First-principles data

With hybrid DFT (HSE06), we obtain for Li2ScAsS4 in C2/m, monoclinic a calculated bandgap energy of 2.34 eV.

With PBE0@PBE, we obtain for HfSn2S5Se in P3m1 a calculated bandgap energy of 2.27 eV.

Calculations on ZrSSe in P3m1, trigonal with hybrid DFT (HSE06) yield a calculated bandgap energy of 1.09 eV. Measurements on ZrSSe (alloy, P-3m1) find a band gap of 1.32 eV (optical absorption).

With GFN1-xTB (tight binding), we obtain for Cu3BrI2 in Cm, monoclinic (Imm2 ordered phase) a calculated bandgap energy of 2.46 eV.

Calculations on NiTi2S2Se2 in Cm, monoclinic (-3% [100] uniaxial strain, lateral dimensions fixed) with DFT-PBEsol yield a calculated bandgap energy of 0.00 eV.

Calculations on SrPbTi2O6 in P4mm, tetragonal (ordered, space group P4mm, 33% unlike pairs) with hybrid DFT (HSE06) yield a calculated bandgap energy of 3.30 eV. Measurements on Pb0.5Sr0.5TiO3 (alloy) find an optical gap of 3.55 eV (film).

Calculations on InS in P6_3/mmc, hexagonal with r²SCAN+D3(BJ) yield a calculated bandgap energy of 1.19 eV. Experiment gives InS (β, orthorhombic, Pnnm) a band gap of 2.07 eV (indirect).

Calculations on InGaN2 in P3m1, trigonal with DFT (r2SCAN) yield a calculated bandgap energy of 0.66 eV. Experimentally, In0.5Ga0.5N (alloy, wurtzite, P63mc) has a band gap of 1.75 eV (film, 295 K, optical absorption).

With DFT-PBEsol, we obtain for TaNb2N3 in P-6m2, hexagonal (+2% [11-20] uniaxial strain, lateral dimensions fixed) a calculated bandgap energy of 0.00 eV.

With DFT (r2SCAN), we obtain for a sheet of GeBiSbSe4 a calculated bandgap energy of 0.22 eV.

With DFT-PBE, we obtain for anatase-type SnO2 (uniaxial [110] strain of -3%) a calculated bandgap energy of 1.59 eV. In experiments on SnO2 (phase not stated), the band gap is 3.5 eV (approximate value, undoped n-type).

With DFT (LDA), we obtain for alpha-Hf (+2% [11-20] uniaxial strain, lateral dimensions fixed) a calculated bandgap energy of 0.00 eV. In experiments on unstrained Hf (hcp, P63/mmc), the band gap is 0 eV (a metal, no gap).

Calculations on SnSi3C4 in P3m1, trigonal (+2.25% biaxial strain in (0001), no Poisson relaxation) with RPBE+D3(BJ) yield a calculated bandgap energy of 1.49 eV.

Calculations on SnSiO4 in Cmmm (+1.5% biaxial strain in the (001) plane) with hybrid DFT (HSE06) yield a calculated bandgap energy of 3.43 eV.

Calculations on GeSi2C3 in P3m1, trigonal with GW (G0W0@PBE) yield a calculated bandgap energy of 1.99 eV.

Calculations on Ge2SbAsTe5 in P3m1, trigonal (uniaxial [1-100] strain of -0.8%) with HSE06@PBE (remark: doubtful: the step to a band edge, which was taken from another method's bands, may not hold here) yield a calculated bandgap energy of 0.31 eV.